Crystal & Symmetry & System & Method & Remark & Result & experimental value \\
\hline
MgZnSi2O6 & R3, No. 146 & gallium atom occupying a silicon lattice site (site 2 of 2), 7.14% Ga doping & PBE & - & lattice constant a 4.818 Å; lattice constant c 13.86 Å; mean distance from the doped site to its 6 nearest neighbours 1.988 Å; change in volume per atom 1.007 % & - \\
GeSi2C2Sn & P3m1 & neutral Sn-on-C antisite (next to 3 Si and 1 Sn), 24-atom cell & PBEsol & - & density of states within about 0.4 eV of the Fermi level 0.127 states/eV per atom & - \\
Co6Cu & R-3m, No. 166 & - & EAM (force field) & - & shear modulus (Hill average) 60.80 GPa; Young's modulus (Hill average) 162.5 GPa; elastic constant C11 275.7 GPa; elastic constant C12 123.8 GPa; elastic constant C13 98.60 GPa; elastic constant C33 293.8 GPa & - \\
B1 CdO(001) slab & - & slab thickness = 4.7 Å & RPBE & - & ionization potential 4.8 eV & - \\
AlBN2 & Cm, No. 8 & - & HSE06@PBE & - & calculated band gap 4.3 eV & - \\
LiTa2S4 & - & neutral sulfur monovacancy (6-fold site) in a sheet, 28 atoms per supercell & PBEsol & - & height between the outermost atoms 9.470 Å; mean outward shift of the defect site's first shell of neighbours -0.003 Å; largest shift of a host atom 0.149 Å & - \\
KLiSe & P4/nmm, No. 129 & cadmium atom occupying a lithium lattice site, 1 in every 16 substituted & PBEsol & doubtful: the moment doesn't fit the electron count, so bands are partly filled on this k-mesh & calculated widest gap near the Fermi level 2.055 eV; calculated gap between filled and empty levels 0.000 eV & - \\
MgGa2SnN4 & Pm, No. 6 & - & PBEsol & - & lattice constant a 5.349 Å; lattice constant b 3.293 Å; lattice constant c 5.732 Å; density 5.566 g/cm³; mean distance to the nearest neighbour 1.964 Å; β of the conventional cell 90.02 ° & - \\
ReTe2 & Pa-3, No. 205 & - & PBEsol & doubtful & density of states within about 0.4 eV of the Fermi level 0.994 states/eV per atom & - \\
TiTa2Nb3N6 & P3m1, No. 156 & - & r2SCAN & - & density of states within about 0.4 eV of the Fermi level 0.283 states/eV per atom & - \\
beta-MoSi2(0001) slab & - & slab thickness = 11.0 Å & r2SCAN & - & work function 4.2 eV & MoSi2 (I4/mmm): work function = 4.73 eV \\
Mg2CdZn3O6 & P31m, No. 157 & - & PBEsol & - & hole mass (harmonic mean over directions) 0.630 m_e; shear modulus (Hill average) 37.33 GPa; Young's modulus (Hill average) 102.0 GPa; highest zone-centre vibration of the computed cell 583.6 cm⁻¹; energy of mixing from CdZnO2 and MgZnO2 in the P3m1 structure -9.868 meV/atom; Poisson's ratio (Hill average) 0.367 & - \\
BaCd2CTe(11-20) slab & P3m1, No. 156 & slab thickness = 4.4 Å & r2SCAN & - & ionization potential 3.4 eV & - \\
RuFe2 & Fmmm & (001) surface, 12.4 Å film & PBE & - & mean distance to the nearest neighbour 2.499 Å; distance between the film's outermost nuclei 10.40 Å; shortest distance between two atoms 2.433 Å & - \\
GaAlN2 & Cm & P substituting for N (site 2 of 6), 1 in 12 & r²SCAN+D3(BJ) & - & calculated widest gap near the Fermi level 2.074 eV; calculated gap between filled and empty levels 2.074 eV & - \\
InSb3Te6 & R3m, No. 160 & arsenic atom occupying a tellurium lattice site (site 2 of 6), 1 in every 24 substituted & LDA & doubtful: it includes the strain energy of another functional's geometry & substitution energy 0.5 eV & - \\
zinc-blende InP & F-43m & (110) surface, 12.4 Å film & PBE+D3 & doubtful: it includes the strain energy of another functional's geometry & surface energy 0.8 J/m² & surface energy = 0.86 J/m² (single crystal, (110) face, indentation bend fracture) \\
HfSnS4 & P3m1, No. 156 & arsenic atom occupying a sulfur lattice site (site 1 of 4), 1 in every 16 substituted & LDA & doubtful & net spin moment of the cell 0.142 μB; largest spin moment on one atom 0.019 μB & - \\
CuPt-ordered Ga2PAs & R3m & (11-20) surface, 6.0 Å film & PBE & - & ionization potential 5.2 eV & - \\
ordered Ga0.75Al0.25As(11-20) slab & P3m1, No. 156 & slab thickness = 6.1 Å & PBE & - & mean distance to the nearest neighbour 2.470 Å; distance between the film's outermost nuclei 4.511 Å; shortest distance between two atoms 2.434 Å & - \\
TaNbC2 & P-6m2 & (11-20) surface, 7.5 Å film & PET-MAD-S 1.6 (machine-learned potential) & - & surface energy 2.9 J/m² & - \\
Cd3ZnSe2Te2 & Cmm2, No. 35 & - & PBE & - & mean electron mass 0.05 electron masses & - \\
alpha-Al2O3 & - & - & MACE-MPA-0+D3(BJ) (machine-learned potential) & - & volume 9 Å³ per atom & volume = 8.50 Å³/atom (diffraction) \\
Cd4Zn2S3Se3 & P3m1, No. 156 & phosphorus atom occupying a sulfur lattice site (site 2 of 3), 1 in every 9 substituted & PBE+D4 & - & calculated widest gap near the Fermi level 0.632 eV; calculated gap between filled and empty levels 0.000 eV & - \\
Fe3PtNi2 & Cmmm, No. 65 & - & LDA & - & density of states within about 0.2 eV of the Fermi level 0.646 states/eV per atom; spin polarisation near the Fermi level -46.90 %; largest spin moment on one atom 2.778 μB & - \\
YAlO3 & R-3c, No. 167 & - & PBEsol & - & calculated smallest direct gap 5.109 eV & - \\
Hf3ZrSe8 & P-3m1 & I substituting for Se (site 3 of 4), 1 in 24 & SevenNet-l3i5+D3(BJ) (machine-learned potential) & - & substitution energy 0.0 eV & - \\
BiSb3S3Te3 & Cm, No. 8 & neutral tellurium interstitial, 30-atom supercell, referenced to the pure elements & SevenNet-l3i5+D3(BJ) (machine-learned potential) & - & defect formation energy 0.9 eV & - \\
TiVGe2Si2 & F222 & (110) surface, 10.3 Å film & PBEsol & - & work function 4.2 eV & - \\
FeCo2Pt3(010) slab & C2/m, No. 12 & slab thickness = 5.7 Å & WC & - & density of states within about 0.2 eV of the Fermi level 1.361 states/eV per atom; spin polarisation near the Fermi level -72.89 %; largest spin moment on one atom 3.363 μB & - \\
Hf4CN3 & R-3m, No. 166 & neutral nitrogen monovacancy (site 2 of 2), 32 atoms per supercell & PBEsol & - & density of states within about 0.4 eV of the Fermi level 0.269 states/eV per atom & - \\
Sc4SeTe4S & - & atomically thin sheet & PBE & - & ionization potential 5.2 eV & - \\